DFT results

| crystal | space group | case | functional | remark | result | experiment |
|---|---|---|---|---|---|---|
| LiScAl₆ | Fm3̄m, no. 225 | - | DFT (r2SCAN) | - | ΔEf -0.28 eV per atom | - |
| Ag₂Ta₃TeS₆ | Amm2, no. 38 | - | DFT (r2SCAN) | - | mass density 7.61 g/cm³; ΔE vs. competing phases -3 meV per atom; cohesive energy (E_coh) 5.07 eV per atom; N(EF) 0.29 per eV per atom | - |
| LaIrP | P2₁3, no. 198 | - | DFT (PBEsol) | - | ΔEf -1.22 eV per atom | - |
| Li₃In | Fm3̄m, no. 225 | - | PBEsol, quasi-harmonic to first order | - | average linear thermal expansion coefficient at 300 K (PBEsol) 34.6 10⁻⁶/K; PBEsol Grüneisen parameter γ at 300 K 1.23; isochoric thermal pressure coefficient at 300 K calculated with the PBEsol functional 2.55 MPa/K | - |
| TlAu(SeO₄)₂ | C2/m, no. 12 | - | r²SCAN+rVV10 | - | highest value of the Brillouin figure n⁷p²/(ρv) 1745.2 10⁻⁹ m² s/kg; orientation-averaged dn/dp 42.97 10⁻³ per GPa; highest photoelastic stress coefficient 32.49 per TPa; maximum acousto-optic figure of merit M2 for longitudinal waves 160.3 10⁻¹⁵ s³/kg | - |
| V4MoO13 | Pm | no spin | DFT (r2SCAN) | - | theoretical bandgap 1.63 eV | - |
| Rb₂C₃O₃ | P6̄2m, no. 189 | - | DFT (r2SCAN) | - | mass density 3.05 g/cm³; ΔE vs. competing phases 421 meV per atom; cohesive energy (E_coh) 5.10 eV per atom | - |
| Mg5Sb2Te2 | P-3m1 | - | DFT (r2SCAN) | - | m*e along the lightest axis 0.23 m0; heaviest principal electron mass 0.35 m0; DOS effective mass of electrons mde 0.47 m0; interband spacing to the next-higher band at the electron band edge 2.00 eV; minimum CB to CB+1 separation ΔE_min around the CBM 1.71 eV; minimum eigenvalue of the hole effective-mass tensor 0.20 m0 | - |
| YNbP | Pnma | - | r²SCAN, from the optical spectrum | - | intraband plasma frequency 2.70 eV | - |
| LiRhGa2 | Fm-3m | - | DFT (r2SCAN) | - | solar absorptance αs (flat surface) 31 %; plasmonic FOM (−Re ε/Im ε) at 633 nm 0.60; reflectivity R(λ = 633 nm) 50 %; T_vis (daylight, 10 nm thick film) 46 %; reflectivity difference ΔR between polarisations at λ = 633 nm 0 points; second-largest principal plasma energy ħω_p as a fraction of the largest 1 | - |
| Rb₄PdBr₂ | I4̄2d, no. 122 | - | r²SCAN+rVV10 | - | magnetic moment per atom 0.00 μB/atom | - |
| NiPS | P213 | - | r²SCAN, from the optical spectrum | - | intraband plasma frequency 2.89 eV | - |
| bismutocolumbite (BiNbO₄) | - | - | DFT (r2SCAN) | - | cell volume per atom 14.0 Å³ per atom | volume = 13.83 Å³/atom (diffraction) |
| Na2CS3 | P-62m | - | r²SCAN, static, by perturbation theory | - | zero-frequency second-order non-linear optical coefficient d of the powder 7.21 pm/V; static SHG d_max (parallel polarizations) 10.45 pm/V | - |
| Rb₂Sr(TeO₃)₂ | R3̄m, no. 166 | - | DFT (r2SCAN) | - | magnetic moment per atom 0.00 μB/atom | - |
| PtCu₄Al₂ | R3̄m, no. 166 | - | r²SCAN, for the best-conducting or the mean polarisation | above a zero of ε1 at 2.70 eV that is too damped to count | first plasmon energy Ep (best-conducting or mean polarisation) 17.03 eV | - |
| KClF2 | R-3m | - | hybrid DFT (HSE06) | - | theoretical bandgap 5.57 eV | - |
| BaN | C2/m, no. 12 | - | r²SCAN+D3 | - | theoretical Eg^dir 0.78 eV | - |
| AgAl₂ | I4/mmm, no. 139 | wavelength: 4000, thickness: 10 | PBEsol, from the optical spectrum | - | intraband plasma frequency 9.83 eV | - |
| LiCoSi | P4/nmm, no. 129 | - | DFT (PBEsol) | - | logarithmic average phonon frequency ω_log 21.9 meV; λep⟨(ħω)²⟩ 167 meV² | - |
| In₂S₃ | Cm, no. 8 | element: In | PET-OMAD, harmonic, on a structure that the potential relaxed and DFT didn't | - | minimum optical mode frequency at Γ from a machine-learning force field (MLFF, imaginary modes negative) 5 cm^-1; MLIP highest zone-center phonon frequency without the non-analytical correction 349 cm^-1; lowest phonon frequency at cell-doubling wavevectors from a machine-learning potential (negative if imaginary) -11 cm^-1; highest phonon wavenumber calculated with a machine-learning force field 358 cm^-1 | In2S3 (beta, I41/amd): highest zone-centre phonon = 368 cm⁻¹ (300 K, Raman) |
| B2 HfOs | - | - | DFT (PBEsol) | - | resistivity ρ at 300 K 3.7 μΩ-cm | - |
| MgAl2Te2S2 | R-3m | - | DFT (r2SCAN) | - | m*e along the lightest axis 0.27 m0; heaviest principal electron mass 2.08 m0; DOS effective mass of electrons mde 1.87 m0; interband spacing to the next-higher band at the electron band edge 0.16 eV; minimum CB to CB+1 separation ΔE_min around the CBM 0.12 eV; minimum eigenvalue of the hole effective-mass tensor 0.75 m0 | - |
| SrI₂ | Pnma, no. 62 | - | r²SCAN+rVV10 | without LO-TO splitting | highest Γ-point phonon frequency 138 cm^-1 | - |